First-principles data

At the DFT-PBE level, CuHS (#19) shows an E<sub>form</sub> of -0.2 eV/atom.
At the DFT (r2SCAN) level, LuTi<sub>2</sub>Se<sub>4</sub> (#12) shows an E<sub>form</sub> of -1.6 eV/atom.
According to DFT (r2SCAN), Y<sub>3</sub>NiPd<sub>2</sub>Tl<sub>3</sub> (#174) has a volume of 22 Å³/atom.
According to r2SCAN+rVV10, CsMn2NS (I4mm) has a magnetization M of 0.0 μB/atom.
According to DFT (r2SCAN), BaFe<sub>4</sub>S<sub>7</sub> (#8) has a largest local moment of 3.42 Bohr magnetons, a saturation magnetisation μ_0M_s of 0.00 T and an energy by which FM order is favored over the best competing order of -477.7 meV per magnetic atom.
At the DFT-PBE level, Cr<sub>2</sub>B<sub>3</sub> (#63) shows a crystal density of 5.78 g/cm³, an energy relative to the most stable decomposition products of 36 meV atom⁻¹, an E<sub>coh</sub> of 5.83 eV/atom and an electronic DOS g(E<sub>F</sub>) of 0.68 per eV per atom. Experimentally, Cr2B3 (Cmcm) has a density of 5.6 g/cm³ (theoretical density).
According to DFT-PBE, 3R-NbSe2 (R3m) has a volume of 24 Å³/atom. In experiments on NbSe2 (R3m), the volume is 21.62 Å³/atom (diffraction).
At the r2SCAN+rVV10 level, Rb2Na3IO6 (C2/m) shows a volume of 15 Å³/atom.
According to DFT (r2SCAN), CaMnN<sub>2</sub> (#43) has an E<sub>form</sub> of -0.8 eV/atom.
According to DFT (r2SCAN), Na<sub>2</sub>Pd(SeO<sub>4</sub>)<sub>2</sub> (#2) has a volume of 15 Å³/atom. When it is measured, the volume is 14.77 Å³/atom (193 K, diffraction).
According to DFT (r2SCAN), Na<sub>2</sub>AuGe (#194) has an E<sub>form</sub> of -0.3 eV/atom.
According to hybrid DFT (HSE06), LiNbO2 (R-3m) has a Heyd–Scuseria–Ernzerhof (HSE06) energy gap E<sub>g</sub> of 2.47 eV.
According to DFT (r2SCAN), Na3Cr2MoO6 (C2/m) (remark: the magnetic order is undecided) has a largest local moment of 2.38 Bohr magnetons, a saturation magnetisation μ_0M_s of 0.28 T and an energy by which FM order is favored over the best competing order of -140 meV per magnetic atom.
At the DFT (r2SCAN) level, LiAuSn (F-43m) shows a magnetization M of 0.0 μB/atom.
At the DFT-PBE level, Co<sub>3</sub>H<sub>2</sub> (#139) shows a magnetization M of 0.0 μB/atom.
At the G0W0 from r2SCAN level, Te<sub>6</sub>BrCl<sub>2</sub> (#8) (start: r²SCAN) shows a minimum over k of E<sub>c</sub>(k) − E<sub>v</sub>(k) in r2SCAN-based G0W0 of 1.15 eV and a minimum direct gap minus fundamental gap from G0W0 on top of r2SCAN of 0.09 eV.
According to DFT (r2SCAN), VMn<sub>2</sub>Co<sub>3</sub>As<sub>3</sub> (#38) has a volume of 13 Å³/atom.
At the DFT (r2SCAN) level, Be<sub>8</sub>SiAs<sub>4</sub> (#87) shows a calculated smallest direct band-gap energy E<sub>g</sub>,dir of 1.49 eV.
At the r2SCAN+U level, CuFeI<sub>4</sub> (#82) shows a largest local moment of 3.78 Bohr magnetons, a saturation magnetisation μ_0M_s of 0.00 T and an energy by which FM order is favored over the best competing order of -20 meV per magnetic atom.
At the r2SCAN+U level, Li<sub>4</sub>Fe<sub>3</sub>F<sub>12</sub> (#148) (remark: the magnetic order is undecided) shows a largest local moment of 4.08 Bohr magnetons, a saturation magnetisation μ_0M_s of 0.00 T and an energy by which FM order is favored over the best competing order of -32 meV per magnetic atom.
At the DFT (r2SCAN) level, Y<sub>2</sub>Zn<sub>2</sub>InH<sub>2</sub> (#100) shows a volume of 17 Å³/atom.
According to derived from r2SCAN and from the RPA on formation and cohesion (on PBE's orbitals), YIrH6 (R-3m) has a RPA correction to the formation energy of 0.10 eV/atom.
At the rev-vdW-DF2 level, rock-salt RbI shows a volume of 49 Å³/atom. Experiment gives it a volume of 49.47 Å³/atom (diffraction).
At the r2SCAN+rVV10 level, CsTaN<sub>2</sub> (#122) shows a crystal density of 6.78 g/cm³, an energy relative to the most stable decomposition products of -256 meV atom⁻¹ and an E<sub>coh</sub> of 5.85 eV/atom.
According to r2SCAN+D4, BiBr3 (R-3c) has a volume of 34 Å³/atom. As measured, BiBr3 (C2/m) has a volume of 36.37 Å³/atom (diffraction).
At the r2SCANh level, ZnBe<sub>3</sub>O<sub>4</sub> (#215) shows a calculated smallest direct band-gap energy E<sub>g</sub>,dir of 6.09 eV and a crystal density of 4.08 g/cm³.
At the PBE0 level, BaTa<sub>2</sub>O<sub>6</sub> (#162) shows an E<sub>form</sub> of -3.1 eV/atom.
According to r2SCAN+U, V<sub>6</sub>O<sub>13</sub> (#12) has a largest local moment of 0.80 Bohr magnetons, a saturation magnetisation μ_0M_s of 0.21 T and a Fermi-level spin polarization magnitude of 100 %.
At the r2SCAN+rVV10 level, Rb<sub>3</sub>AuPb<sub>4</sub> (#59) shows a bulk modulus B<sub>0</sub> of 16 GPa.
According to DFT (r2SCAN), Lu<sub>2</sub>NbO<sub>5</sub>(OH) (#7) has a magnetization M of 0.0 μB/atom.
At the hybrid DFT (HSE06) level, CsK<sub>2</sub>Lu<sub>3</sub>O<sub>6</sub> (#194) shows an E<sub>form</sub> of -2.8 eV/atom.
According to r2SCAN+U, CsMn<sub>2</sub>F<sub>6</sub> (#74) has a crystal density of 3.97 g/cm³ and an energy relative to the most stable decomposition products of 0 meV atom⁻¹.